{"formula": "Ir2Si", "sg": "Fm-3m", "xc": "MACE-MPA-0 (machine-learned potential)", "remark": "without LO-TO splitting", "top optical phonon [cm-1]": 321}
{"formula": "In2Ga2SSe3", "sg": "Pm", "xc": "PET-OMAD-S+D3(BJ) (machine-learned potential)", "remark": "without LO-TO splitting", "top optical phonon [cm-1]": 301}
{"formula": "LaCuGe", "sg": "P-6m2", "case": "+1.5% (0001) biaxial strain, out-of-plane dimension fixed", "xc": "DFT-r2SCAN", "remark": "without LO-TO splitting", "top optical phonon [cm-1]": 196}
{"formula": "C5H5I3GaN", "sg": "P21/c", "xc": "PET-MAD-S 1.6+D3(BJ) (machine-learned potential)", "remark": "without LO-TO splitting", "top optical phonon [cm-1]": 3186}
{"formula": "C2N4O4S3", "sg": "C2/c", "case": "external pressure of 1.5 GPa", "xc": "r2SCAN+D3(BJ)", "remark": "without LO-TO splitting", "top optical phonon [cm-1]": 1563}
{"formula": "cubic TiLaO3", "sg": "Pm-3m", "experiment": "TiLaO3 (Pnma): highest zone-centre phonon = 655 cm⁻¹ (300 K, polarized micro-Raman)", "xc": "PET-OMat-S (machine-learned potential)", "remark": "without LO-TO splitting", "top optical phonon [cm-1]": 609}
{"formula": "BaPbCl", "sg": "R-3m", "xc": "rev-vdW-DF2", "remark": "without LO-TO splitting", "top optical phonon [cm-1]": 165}
{"formula": "tetragonal scheelite LuNbO4", "xc": "r2SCAN+D3(BJ)", "remark": "without LO-TO splitting", "top optical phonon [cm-1]": 802}